Computed values

crystal, symmetry, system, theory, remark, result, experiment
β-sodium azide, -, at 2.5 GPa, mBJ, -, hole eff. mass (directional harmonic avg.) 2.768 m_e, -
zinc-blende AlAs, F-43m, "+1% uniaxial strain along [001], other dimensions held", PBE+D3, doubtful, "hole eff. mass (directional harmonic avg.) 0.231 m_e; total energy per atom referenced to zero strain 0.756 meV/atom; σ (uniaxial, tension positive) 1.052 GPa", -
cuprite cuprous oxide, -, -1% biaxial strain in the (001) plane, PBEsol, -, hole eff. mass (directional harmonic avg.) 0.357 m_e; total energy per atom referenced to zero strain 0.389 meV/atom; mean in-plane normal stress in the tension-positive convention -0.418 GPa, "unstrained Cu2O (cuprite, Pn-3m): hole mass 0.7 m_e (single crystal, 1.2 K, magneto-absorption up to 32 T with exciton level fit)"
tetragonal BGaP2, "P-4m2, #115", -, PBEsol, doubtful: the gap is so narrow that the bands may be inverted, hole eff. mass (directional harmonic avg.) 0.237 m_e, -